compound; space group; system; method; remark; atomic volume [A^3/atom]; experimental value
C14H12F4Br2N2; P2_1/c; -; r2SCAN+D3(BJ); doubtful: the cell isn't fully relaxed; 11.0; -
Rh2TiGe; Fm-3m; -; vdW-DF3-opt2; -; 14.3; -
Co2Ga2Se5; P-3m1; at p = 3 GPa; optB88-vdW; -; 20.4; -
Co4ZnSi3; R3; -; SevenNet-l3i5 (machine-learned potential); -; 11.2; -
GaBr2 (gallium dibromide); C2/m; at p = 6 GPa; r2SCAN+rVV10; -; 25.8; -
Ta2Nb4As3Bi3; Cm; +3% biaxial strain in the (100) plane; r2SCAN; -; 20.9; -
Ta2AlC MAX phase; P63/mmc; at 10 GPa; PBEsol; -; 13.5; -
BaCu2O2; I41/amd; -; PBEsol; -; 16.1; volume 16.48 Å³/atom (diffraction)
zinc blende ZnPo; -; -; B3PW91; -; 32.0; volume 31.39 Å³/atom (diffraction)
GaAlBAs3; Cm; -; SCAN; -; 19.5; -
Pb4Cd2Se5Te; P-3m1; -; PBEsol; -; 27.0; -
In8As7Sb; I-42m; -; SOGGA; -; 28.7; -